Calculated properties

At the SCAN level, Mg2HgZnTe4 (P3m1) shows a formation energy from the elements of -0.6 eV atom⁻¹.

According to r²SCAN, Al4CN2O (I-42m) has a bulk modulus of 189 GPa.

According to SCAN+rVV10, orthorhombic Ru$_{3}$Al$_{2}$Si (Cmmm, no. 65) (+3% (100) biaxial strain) has a DOS within ~0.2 eV of E$_{F}$ of 0.564 states/eV per atom, an E$_{strain}$ of 33.66 meV per atom and a direction-averaged in-plane stress σ$_{ip}$ (positive for tension) of 13.49 GPa.

At the r²SCAN level, tetragonal La$_{2}$YAlO$_{6}$ (I4/m, no. 87) (fixed La$_{2}$ScAlO$_{6}$ cell) shows an average distance from each atom to its closest neighbor of 2.000 Å and an Y-site bond length averaged over the 6 nearest neighbours of 2.147 Å.

According to PET-OMAD-S (machine-learned potential), orthorhombic Y$_{2}$ScInN$_{4}$ (Cmmm, no. 65) has a formation energy from the elements of -1.4 eV atom⁻¹.

According to WC, tetragonal Ta$_{2}$MoPt (P4/mmm, no. 123) has a DOS within ~0.2 eV of E$_{F}$ of 0.850 states/eV per atom and a mean magnitude of the group velocity on the Fermi surface of 4.060 10⁵ m/s.

At the SevenNet-l3i5 (machine-learned potential) level, orthorhombic SrCaSc$_{4}$O$_{8}$ (Amm2, no. 38) shows a bulk modulus of 139 GPa.

According to rVV10, monoclinic C$_{8}$H$_{4}$As$_{2}$ (P2$_{1}$/c, no. 14) has a conduction-band effective mass of 1.26 m₀.

At the HSE06+D3 level, tellurite (tellurium(IV) oxide) (+0.8% uniaxial deformation along [001]) shows a calculated VBM–CBM gap of 3.5 eV. In the lab, unstrained TeO2 (Pbca) shows an optical gap of 3.7 eV (optical absorption).

According to mBJ, SrNb2O6 (P-31m) (-0.8% biaxial strain in the (0001) plane) (remark: doubtful) has a directional harmonic mean hole mass ⟨1/m$_{h}$*⟩⁻¹ of 1.553 m₀.

At the PET-OMat-S (machine-learned potential) level, tetragonal TiV$_{2}$N (P4/nmm, no. 129) shows a volume of 12 Å^3/atom.

According to HSE06, rhombohedral indium sesquioxide (shear strain of +2.25% between the [1$\bar{1}$00] and [11$\bar{2}$0] directions) has a conduction-band effective mass of 0.21 m₀. As measured, unstrained In2O3 (Ia-3) has an electron mass of 0.3 m_e (density-of-states).

At the PET-MAD-S 1.6 (machine-learned potential) level, trigonal Cd$_{3}$MgSSe$_{3}$ (P3m1, no. 156) shows a bulk modulus of 51 GPa.

At the r²SCAN level, monoclinic K$_{2}$Al$_{2}$S$_{3}$Te (C2, no. 5) shows a formation energy from the elements of -1.3 eV atom⁻¹.

According to MACE-MPA-0 (machine-learned potential), rhombohedral Sr$_{2}$LuIn$_{3}$O$_{8}$ (R$\bar{3}$m, no. 166) has a formation energy from the elements of -2.5 eV atom⁻¹.

At the AM05 level, In3Al2P2As3 (Imm2) (remark: doubtful: it includes the strain energy of another functional's geometry) shows a formation energy from the elements of -0.3 eV atom⁻¹.

At the SevenNet-l3i5 (machine-learned potential) level, monoclinic Sr$_{3}$Pd$_{3}$Ga$_{2}$Sn (Cm, no. 8) shows a volume of 24 Å^3/atom.

According to HSE06, cubic HfFe$_{4}$Pd (F$\bar{4}$3m, no. 216) has a calculated VBM–CBM gap of 0.0 eV.

At the HSE06 level, AlB2-type niobium diboride (shear strain of +4.5% between the [1$\bar{1}$00] and [11$\bar{2}$0] directions) shows a DOS within ~0.2 eV of E$_{F}$ of 0.275 states/eV per atom and a mean magnitude of the group velocity on the Fermi surface of 10.09 10⁵ m/s.

At the HSEsol+SOC level, Cu2ZnGeS2Te2 (C2) (+1.2% biaxial strain in the (001) plane) shows a calculated lowest direct bandgap of 0.920 eV.

According to r²SCAN, CrB-type niobium monoboride has a lattice parameter a of 3.296 Å, a unit cell dimension b of 8.743 Å, a lattice parameter c of 3.166 Å, a crystallographic density D$_{x}$ of 7.549 g/cc, an average distance from each atom to its closest neighbor of 2.146 Å and a shortest B nearest-neighbour distance of 1.883 Å. Measurements on NbB (Cmcm) find a = 3.296, b = 8.722, c = 3.165 Å (polycrystal, 295 K, powder X-ray diffraction, on the paper's own axes) and a density of 7.57 g/cm³ (δ, orthorhombic, theoretical density).

According to mTASK, monoclinic FeGaI$_{6}$ (Cm, no. 8) (at 2 GPa) has a calculated VBM–CBM gap of 1.3 eV.

According to HSE06, hexagonal perovskite barium nickel trioxide has a calculated VBM–CBM gap of 3.2 eV.

According to PBEsol, triclinic K$_{2}$H$_{4}$SnS$_{2}$O$_{10}$ (P$\bar{1}$, no. 2) has a volume of 13 Å^3/atom.

At the r²SCAN level, LiScPdGe (P-43m) shows a formation energy from the elements of -0.5 eV atom⁻¹.

At the PET-OMat-S (machine-learned potential) level, LiNbO3-type ZnSnO3 (R3c) (+3.6% uniaxial strain along [1-100]) shows a volume of 12 Å^3/atom.

According to r²SCAN, hexagonal Sr$_{2}$NiAg (P6$_{3}$/mmc, no. 194) (remark: doubtful: two programs disagree under PBEsol) has a lattice parameter c of 15.66 Å.

At the r²SCAN level, YbPd2Pt (P4/mmm) (+0.8% biaxial strain in the (001) plane) (remark: doubtful) shows a lattice parameter c of 3.979 Å, an average distance from each atom to its closest neighbor of 2.869 Å and a shortest Yb nearest-neighbour distance of 2.869 Å.

At the optB88-vdW level, MnB (Cmcm) (+1.6% biaxial strain in the (010) plane) shows a net magnetic moment μ of 0.8 Bohr magnetons per atom. Experimentally, unstrained MnB (Cmcm) has a saturation moment per atom of 0.77 μB (10 K, vibrating-sample magnetometry).

At the PBE0 level, orthorhombic carbon disulphide (Cmce, no. 64) shows a calculated lowest direct bandgap of 4.566 eV.

At the HSE06 level, In2Sn3S3Te3 (R3m) shows a calculated VBM–CBM gap of 0.0 eV.

At the r2SCAN+SOC level, tetragonal ScTa$_{2}$Ga$_{4}$ (I4/mmm, no. 139) (+1.5% (001) biaxial strain) shows a volume of 17 Å^3/atom.